vdW-DF-C09 predicts that Mn₃CuAu₂Sn₂ in Amm2 has a volume of 16.1 Å³ per atom.
DFT (LDA) gives Ba2ZrPbO6 in P4/mmm (at 2.5 GPa) a volume of 14.6 Å³ per atom.
DFT (PBEsol) predicts that Zr₂Ag in I4/mmm has a volume of 20.6 Å³ per atom. In the lab, it shows a volume of 21.08 Å³/atom (diffraction).
DFT (PBEsol) predicts that ordered Zr₀.₈Hf₀.₂O₂ in R3̄m (under an applied pressure of 8 GPa) has a volume of 10.5 Å³ per atom.
DFT (PBEsol) predicts that Sb3Se2S in P-3m1 has a volume of 23.9 Å³ per atom.
DFT (PBE) gives ZrTaWN3 in P3m1 (at 20 GPa) a volume of 10.3 Å³ per atom.
BLYP predicts that Pb2ZrSnO6 in P4mm has a volume of 15.4 Å³ per atom.
r2SCAN+D3(BJ) predicts that SiSe₂ in P6₃/mmc (remark: doubtful: it relaxed to a cell whose proportions differ from the given one's by over 8%) has a volume of 21.1 Å³ per atom. As measured, SiSe2 (Ibam) has a volume of 28.25 Å³/atom (diffraction).
DFT (PBEsol) gives corundum-type Ga₂O₃ (under an applied pressure of 15 GPa) a volume of 9.2 Å³ per atom. Experiment gives Ga2O3 (C2/m) at ambient pressure a volume of 10.44 Å³/atom (273 K, diffraction).
DFT (PBE) gives TaSi₅C₅Sn in P3 ([112̄0] axis strained uniaxially by +1.5%) a volume of 12.5 Å³ per atom.
DFT (LDA) gives MnBN2 in P-6m2 a volume of 11.4 Å³ per atom.
DFT (PBE) gives Mn₄Hf₂Si₃Ge in Pma2 a volume of 13.8 Å³ per atom.
PET-MAD-S 1.6 (machine-learned potential) gives GaAl₂PAs₂ in P3m1 a volume of 22.0 Å³ per atom.
DFT (r2SCAN) gives ReO3-type WO₃ a volume of 13.7 Å³ per atom. In the lab, WO3 (P21/c) shows a volume of 13.24 Å³/atom (diffraction).
DFT (PBEsol) gives 2H-GaSb ([0001] axis strained uniaxially by -1.5%) a volume of 28.3 Å³ per atom.
DFT (PBE) predicts that Sb₂AsPO₁₀ in C2 ([001] axis strained uniaxially by +1.5%) has a volume of 13.7 Å³ per atom.